Crystal, Symmetry, System, Method, Remark, Result, experiment
WNbTaC3, P3m1, uniaxial [0001] strain of -2.25%, rSCAN, -, DOS near EF (about ±0.2 eV) 0.371 states/eV per atom, -
AgBa2Sb, Fm-3m, "(110) biaxial strain, ε = +0.5%", PBE+D3(BJ), -, elastic strain energy 0.348 meV/atom; mean in-plane normal stress in the tension-positive convention 0.314 GPa, -
lithium metaborate, P2_1/c, -, DFT-PBEsol, -, formation energy from the elements -2.4 eV atom⁻¹, formation enthalpy -1017.9 kJ/mol
ordered GeS0.25Se0.5Te0.25, Pm, uniaxial [001] strain of +4.5%, rev-vdW-DF2, -, average electron effective mass 0.28 m0, -
SnWS4, P-6m2, -, vdW-DF-cx, -, formation energy from the elements -0.6 eV atom⁻¹, -
zinc-blende ZnS, F-43m, uniaxial [111] strain of +1%, HSE06@PBE, -, computed E_gap 3.3 eV, "unstrained ZnS (sphalerite, F-43m): band gap 3.7 eV (0 K)"
Co3NiSi8, Pm-3m, +2% uniaxial strain along [110], WC, -, DOS near EF (about ±0.4 eV) 0.295 states/eV per atom, -
LuLaS3, C2/m, -, MACE-MPA-0 (machine-learned potential), -, bulk modulus B 62 GPa, -
Sr, P63/mmc, -, DFT (LDA), -, DOS near EF (about ±0.2 eV) 1.190 states/eV per atom; average vF 2.153 10⁵ m/s, -
tetragonal caesium superoxide, I4/mmm, at p = 6 GPa, DFT-PBEsol, -, frequency of the lowest Γ-point optical mode (negative values denote imaginary frequencies) 194.7 cm⁻¹, -
Cu2Ir, P-3m1, -4.5% biaxial (0001) strain at constant perpendicular cell length, DFT-PBE, -, frequency of the lowest Γ-point optical mode (negative values denote imaginary frequencies) 90.96 cm⁻¹, -
SnHfSr2O6, P4/mmm, -, SevenNet-0 (machine-learned potential), -, formation energy from the elements -2.8 eV atom⁻¹, -
TiSi2O6, C222, -, SCAN, doubtful: it includes the strain energy of another functional's geometry, formation energy from the elements -3.1 eV atom⁻¹, -
FeB-type titanium monosilicide, -, uniaxial [100] strain of -2%, DFT (LDA), -, DOS near EF (about ±0.2 eV) 0.287 states/eV per atom; elastic strain energy 3.392 meV/atom; σ_uniaxial (tensile > 0) -3.782 GPa, -
ordered GaP0.875As0.125, R3, +2% biaxial (0001) strain at constant perpendicular cell length, HSE06@PBE, doubtful: the gap is so narrow that the bands may be crossed or inverted, computed E_gap 0.1 eV, -
orthorhombic tridymite (silicon(IV) oxide), C222_1, -, PBE+D3(BJ), -, computed E_gap 5.6 eV, "SiO2 (P3221): optical gap 8.5 eV (the onset of absorption, not the exciton's peak, at 80 K, by optical absorption, on a single crystal)"
B1 hafnium(III) nitride, -, -, TPSS, without LO-TO splitting, maximum zone-center phonon frequency (no LO-TO splitting) 508 cm⁻¹, -
Cr2OSCl2, Pmm2, -, HSEsol, -, highest spin moment of any atom 3.092 Bohr magnetons, -
CaNa4CS, P-6m2, [11-20]–[0001] shear strain: +3%, PBEsol+D3, doubtful, DOS near EF (about ±0.2 eV) 0.123 states/eV per atom, -
ordered In0.5Ga0.5Sb, P3m1, [1-100]–[0001] shear strain: +1.8%, SevenNet-l3i5 (machine-learned potential), -, elastic strain energy 0.409 meV/atom; shear stress 0.218 GPa, -
Ti2PbBa3O9, P4mm, at p = 15 GPa, DFT (r2SCAN), -, mean atomic volume 13 Å3/atom, -
brannerite-type zinc metavanadate, C2/m, uniaxial [010] strain of -3.6%, DFT (r2SCAN), -, first-shell V bond distance (max.) 1.820 Å, -
TaNbO5, P2/m, at 20 GPa, DFT (r2SCAN), -, hole effective mass (harmonic mean over directions) 2.574 m0, -
Hg2Ca2CSe, P-6, -, DFT (r2SCAN), -, DOS near EF (about ±0.4 eV) 0.260 states/eV per atom, -
V6PtSi, Pm-3, -1.5% biaxial strain in the (001) plane, PET-OMat-S (machine-learned potential), -, elastic strain energy 7.869 meV/atom; mean in-plane normal stress in the tension-positive convention -6.415 GPa, -
LaLiSb2, P4/nmm, "(001) biaxial strain, ε = -0.75%", DFT-PBEsol, doubtful, DOS near EF (about ±0.2 eV) 0.199 states/eV per atom, -
barium aluminum niobate, Fm-3m, -, DFT-PBEsol, without LO-TO splitting, maximum zone-center phonon frequency (no LO-TO splitting) 755 cm⁻¹, -
cubic perovskite BaGeO3, Pm-3m, started as Pm-3m, rigid-ion Morse (force field), -, mean atomic volume 12 Å3/atom, -
cubic potassium metaniobate, -, -, optB88-vdW, -, mean atomic volume 13 Å3/atom, KNbO3 (P4mm): volume 12.98 Å³/atom (diffraction)
YGaO3, C2/m, -, TPSS, doubtful: it includes the strain energy of another functional's geometry, formation energy from the elements -2.7 eV atom⁻¹, -
ordered In0.5Ga1.5O3, Cm, uniaxial [100] strain of -2%, GFN1-xTB (tight binding), -, elastic strain energy 1.830 meV/atom; σ_uniaxial (tensile > 0) -2.473 GPa, -
Al3Ga2CuO8, P1, -, DFT-PBE, -, average electron effective mass 0.62 m0, -